NiNb2O6 (Pbcn) was studied in PBE+U, where its heat of formation equals -2.65 eV per atom.
Within HSEsol, pyrochlore lanthanum hafnate is found to have a heat of formation of -3.77 eV per atom.
Within rVV10, CsTmCdTe3 (Cmcm) is found to have a heat of formation of -1.05 eV per atom.
When NaBrO3 (P213) is measured, the formation enthalpy is -334.1 kJ/mol, or -0.6925 eV/atom (298.15 K, National Bureau of Standards evaluation of thermochemical measurements). Within BLYP, sodium bromate (P2_13) is found to have a heat of formation of -0.54 eV per atom.
Experiment gives Nb3Pb (Pm-3n) a formation enthalpy of -41.6 kJ/mol (high-temperature direct synthesis calorimetry). Within rVV10, A15 Nb3Pb (Pm-3n) is found to have a heat of formation of 0.16 eV per atom.
When UO3 (P21) is measured, the formation enthalpy is -1220 kJ/mol (β). Within LDA, β-UO3 (P21) (remark: it relaxed far from the starting structure) is found to have a heat of formation of -3.16 eV per atom.
As measured, ZnO (P63mc) has a formation enthalpy of -350 kJ/mol (wurtzite, 300 K). wurtzite ZnO (P63mc) was studied in r2SCAN, where its heat of formation equals -1.63 eV per atom.
Measurements on As2O3 (P21/c) find a formation enthalpy of -313 kcal/mol for As4O6, or -1.36 eV/atom (monoclinic, 298 K). claudetite (arsenic(III) oxide) was studied in r2SCAN0, where its heat of formation equals -1.26 eV per atom.